## MoReS2Te2 [Imm2], +2.4% biaxial (001) strain at constant perpendicular cell length
PET-OMAD-S (machine-learned potential) results
strain energy: 10.98 meV atom⁻¹
average in-plane stress (tensile positive): 3.233 GPa

## wurtzite GaN, strained +1.5% in shear between [1-100] and [0001]
HSE06@PBE results
calculated minimum direct band gap: 3.178 eV
observed: unstrained GaN (P63mc): band gap 3.4 eV (bulk)

## LaAlNb2O8 (lanthanum aluminum niobium oxide) [Cm]
PBE results
remark: doubtful
harmonic average of the effective mass of holes over crystal directions: 2.942 m₀

## intermetallic CoCu2Al3 [Fmm2], under 5 GPa
PBE results
volume per atom: 13.2 Å³ per atom

## Ga7AlN2As6 [R3]
PBEsol results
volume per atom: 17.9 Å³ per atom

## HfZrSi2O8 [I-4m2]
HSE06@PBE results
calculated band gap Eg: 6.83 eV

## V2Se5 (vanadium selenide) [I4/mmm], under 6 GPa
r2SCAN results
volume per atom: 27.9 Å³ per atom

## La2O3 [P-3m1], +1.2% biaxial strain in the (10-10) plane
PET-MAD-S 1.6 (machine-learned potential) results
volume per atom: 16.5 Å³ per atom
observed: unstrained La2O3 (Ia-3): volume 18.62 Å³/atom (diffraction)

## VS2 (vanadium sulfide), 2D sheet, uniaxial strain of +1.5% in the sheet plane, transverse to the shortest primitive vector
PBEsol results
vacuum work function: 5.99 eV

## WMoO6 (tungsten molybdenum oxide) [P4mm]
PBE results
lowest zone-center optical phonon frequency (negative if imaginary): -354.9 cm^-1

## theta-Al2O3 [C2/m], +2.4% uniaxial strain along [001]
PBEsol results
volume per atom: 9.5 Å³ per atom
observed: unstrained Al2O3 (C2/m): volume 9.37 Å³/atom (diffraction)

## Co6Pd [C2/m], -1% biaxial strain in the (100) plane
PBE results
D(E) averaged from about 0.2 eV below to about 0.2 eV above EF: 1.032 states/eV per atom
spin polarisation near the Fermi level: -72.17 %
largest single-site spin moment (m_max): 1.760 μ_B